DFT results

GGA-PBEsol predicts that Zr₅Fe₄Rh(101) (space group P4/mmm, tetragonal) (6.2-Å-thick slab) has a work function of 3.9 eV. PET-OMat-S (machine-learned potential) predicts that Y₆In₂N (space group Fm-3m, cubic) has a bulk modulus K of 61 GPa. GFN1-xTB (tight binding) predicts that In₂Ga₃P₅ (space group C2, monoclinic) has a bulk modulus K of 72 GPa. HISS gives W substituting for Mo in Mo3Se4 (space group R-3) (1 in 12) (remark: doubtful: the cell isn't fully relaxed) a computed widest gap in the density of states around E_F of 1.347 eV and a computed E_LUMO − E_HOMO of 0.268 eV. When undoped Mo3Se4 (Chevrel phase, R-3) is measured, the band gap is 0 eV (a metal, no gap). HSE06 hybrid DFT predicts that CsNaTiO3 (space group Cmcm) has an a of 6.012 Å, a b-axis lattice constant of 11.36 Å and a lattice parameter c of 5.606 Å. In experiments on it, a = 6.014 Å (powder, Guinier-Simon X-ray diffraction, on the paper's own axes). DFT-LDA predicts that a thin (010)-oriented layer of ScAsTe (ca. 8 Å thick, in the ordered crystal's own setting, outermost As sites occupied by Bi) has a work function of 4.5 eV. WC predicts that the (110) surface of V4W3Cr (space group P4/mmm) (8.5 Å film) has a density of states N(E) averaged over approximately E_F ± 0.2 eV of 1.013 states/eV per atom. HSE06 hybrid DFT gives a Sb substitutional on Te (Sb_Te) in Cd₃HgSe₂Te₂ (space group Cmm2, orthorhombic) (substitution level 1/8) a computed widest gap in the density of states around E_F of 0.651 eV and a computed E_LUMO − E_HOMO of 0.000 eV. WC predicts that a neutral Ca-on-Tl antisite defect (Ca_Tl) in Ca₃TlN (space group Pm-3m, cubic) (40-atom simulation cell) (remark: doubtful) has a density of states N(E) averaged over approximately E_F ± 0.4 eV of 0.636 states/eV per atom. HSE06+D3(BJ) predicts that a neutral S-on-Mo antisite defect (S_Mo) in WMo₂S₆ (space group Cm, monoclinic) (36-atom simulation cell) has a computed widest gap in the density of states around E_F of 0.608 eV and a computed E_LUMO − E_HOMO of 0.608 eV. HSE06 hybrid DFT gives an Y substitutional on Ag (Y_Ag) in chalcopyrite AgAlTe₂ (substitution level 1/10) (remark: doubtful: a hybrid seldom loses a moment, so this one has probably kept a false state from its start) a computed widest gap in the density of states around E_F of 1.798 eV, a net spin magnetic moment per cell of 0.000 μ_B and a highest spin moment of any atom of 0.009 μ_B. When undoped AgAlTe2 (I-42d) is measured, the band gap is 2.27 eV. MS1 predicts that a vanadium substitutional on Ga in GaP (substitution level 1/27) (remark: doubtful: it includes the strain energy of another functional's geometry) has a substitutional energy of 0.5 eV. optB86b-vdW predicts that MnRhCoGe (space group F-43m, cubic) has a formation energy per atom of -0.3 eV atom⁻¹. DFT-LDA gives ZrPtGe(001) (space group Pnma, orthorhombic) (15.3-Å-thick slab) a density of states N(E) averaged over approximately E_F ± 0.2 eV of 0.478 states/eV per atom. r2SCAN meta-GGA gives an Al substitutional on In (Al_In) (next to 2 As, 1 P and 1 Sb) in In₈PAs₆Sb (space group Fmm2, orthorhombic) (substitution level 1/16) a computed widest gap in the density of states around E_F of 0.234 eV and a computed E_LUMO − E_HOMO of 0.234 eV. r2SCAN meta-GGA predicts that Ag₂GeSbS₄(010) (space group Pmn2₁, orthorhombic) (12.0-Å-thick slab) has a mean nearest-neighbour distance of 2.414 Å, a geometric slab thickness excluding atomic radii of 9.854 Å and a min. internuclear distance of 2.295 Å. EV93 predicts that a Te substitutional on Se (Te_Se) in MgZn₃Se₄ (space group P-43m, cubic) (substitution level 1/16) has a computed widest gap in the density of states around E_F of 2.143 eV and a computed E_LUMO − E_HOMO of 2.143 eV. vdW-DF-C09 predicts that MgTl₂Cl₄(010) (space group C2/m, monoclinic) (9.5-Å-thick slab) has an electron affinity of 2.9 eV. r2SCAN meta-GGA predicts that ZrPdNiSn(110) (space group F-43m, cubic) (9.1-Å-thick slab) has a mean nearest-neighbour distance of 2.656 Å, a geometric slab thickness excluding atomic radii of 7.077 Å and a min. internuclear distance of 2.594 Å. TM gives a neutral Mo vacancy (V_Mo) in MoAs₂ (space group Cmc2₁, orthorhombic) (36-atom simulation cell) a density of states N(E) averaged over approximately E_F ± 0.4 eV of 0.314 states/eV per atom. r²SCAN+rVV10 gives a Be substitutional on Pt (Be_Pt) in 1T-PtS₂ (substitution level 1/9) an a of 3.544 Å, a lattice parameter c of 4.926 Å and a mean distance between the dopant and its 6 nearest neighbours of 2.325 Å. OFR2 predicts that IrCoGa2 (space group P4/mmm) has a density of states N(E) averaged over approximately E_F ± 0.2 eV of 0.318 states/eV per atom, an average Fermi velocity of 5.175 10⁵ m/s, a spin polarization near the Fermi level of 41.83 % and a highest spin moment of any atom of 0.623 μ_B. WC gives a neutral Cs vacancy (V_Cs) in CsCuSe₄ (space group P2₁2₁2₁, orthorhombic) (vs. pure elements, 48 atoms/cell) (remark: doubtful: it includes the strain energy of another functional's geometry) a defect formation enthalpy ΔH_f of 3.6 eV. GGA-PBEsol gives Co₂ZnSi (space group P4/mmm, tetragonal) a lowest optical-branch frequency at the BZ center (negative for an imaginary mode) of 175.4 cm-1.